compound & space group & theory & formation energy per atom [eV atom⁻¹] & experiment \\
\hline
AlV3 & P4/mmm & DFT (r2SCAN) & -0.21 & - \\
Cu2O5Tm2 & Pna2_1 & DFT (r2SCAN) & -2.54 & - \\
AcAg2Ge2 & I4/mmm & DFT (r2SCAN) & -0.49 & - \\
Au2Ba8Mg & C2/m & DFT (r2SCAN) & -0.26 & - \\
As2Mg2MnRh & Ibam & DFT (r2SCAN) & -0.59 & - \\
AlSr6Zn2 & Immm & DFT (r2SCAN) & -0.11 & - \\
Mg2InBi & P21/m & r2SCAN+rVV10 & -0.14 & - \\
Na2O8Ti3Zn & R3m & DFT (r2SCAN) & -2.77 & - \\
EuGe2RhRu & I-4m2 & DFT (r2SCAN) & -0.78 & - \\
PbPuO4 & Pbcm & DFT (r2SCAN) & -2.25 & - \\
BaCoIn3 & Pm-3m & DFT (r2SCAN) & -0.28 & - \\
CdCsTe3U & Cmcm & r2SCAN+rVV10 & -1.04 & - \\
Sc4Sn3 & I-43d & DFT (r2SCAN) & -0.72 & - \\
Ru3V & P6_3/mmc & DFT (r2SCAN) & -0.12 & - \\
Na2YCuF8 & P-1 & DFT (r2SCAN) & -3.00 & - \\
As2CuK3Rb2 & P6_3/mmc & r2SCAN+rVV10 & -0.42 & - \\
O4PdSb & Pnc2 & DFT (r2SCAN) & -1.03 & - \\
CaGe2MgNi & I-4m2 & DFT (r2SCAN) & -0.45 & - \\
F6NaPdTl & P4_2nm & DFT (r2SCAN) & -2.04 & - \\
Sc2Pt4GaGe & Amm2 & DFT (r2SCAN) & -1.08 & - \\
CrF2FeO2 & Pmm2 & r2SCAN+U+rVV10 & -2.34 & - \\
CrF6Sn2 & C2/c & r2SCAN+U+rVV10 & -2.44 & - \\
AsFeO4 & P6_422 & r2SCAN+U & -1.47 & AsFeO4 (P21/c): formation enthalpy = -899 kJ/mol, or -1.553 eV/atom (298.15 K, calorimetry) \\
K2NpSrTe4 & P2/m & r2SCAN+rVV10 & -1.44 & - \\
KTlBeCl4 & P21/m & r2SCAN+rVV10 & -1.79 & - \\
Ca3N6UZr2 & C2/m & DFT (r2SCAN) & -1.71 & - \\
Br2Cl4K2Pu & C2/m & r2SCAN+U & -2.05 & - \\
CaHgP2Sr & Cmc2_1 & r2SCAN+rVV10 & -1.03 & - \\
Ca2MgRh3As4 & P-4m2 & DFT (r2SCAN) & -0.82 & - \\
Y5NiAu4 & P4/mmm & DFT (r2SCAN) & -0.79 & - \\
O19Ta6U2 & Cmcm & r2SCAN+U & -3.31 & - \\
GaLiNiZn & F-43m & DFT (r2SCAN) & -0.33 & - \\